Computed values

* monoclinic barium tellurite (space group P2₁): HSE computed E_g 5.0 eV; vs lab value: BaTeO3 (P21/m): band gap 3.7 eV (powder, diffuse reflectance)
* rhombohedral sodium silver aluminum fluoride NaAg₂AlF₆ (space group R-3): r²SCAN mean atomic volume 12 Å³ per atom